DFT results

As measured, Mo3Pt (Pm-3n) has a volume of 15.50 Å³/atom (diffraction). Calculations on Cr3Si-type Mo3Pt with r²SCAN yield a V/N of 15.5 Å3/atom.

Calculations on Mo3RuCN3 (space group Pm, no. 6) with optPBE-vdW yield a V/N of 10.4 Å3/atom.

Calculations on Mg5ZnO6 (space group R32, no. 155) (-1% biaxial strain in the (0001) plane) with WC yield a V/N of 11.2 Å3/atom.

Calculations on ScZr3N (space group Pm-3m, no. 221) with LDA yield a V/N of 18.0 Å3/atom.

With PBEsol, we obtain for Mg4ZnSSeTe3 (space group Cm, no. 8) a V/N of 28.4 Å3/atom.

Calculations on GeSbSe3 (space group R-3, no. 148) with r2SCAN+D3(BJ) yield a V/N of 26.8 Å3/atom.

Calculations on HgMg3Se3Te (space group P3m1, no. 156) (+2.4% biaxial strain in the (11-20) plane) with SOGGA yield a V/N of 28.7 Å3/atom.

With PBEsol, we obtain for LaHgHfP3 (space group P2_1/m, no. 11) a V/N of 20.6 Å3/atom.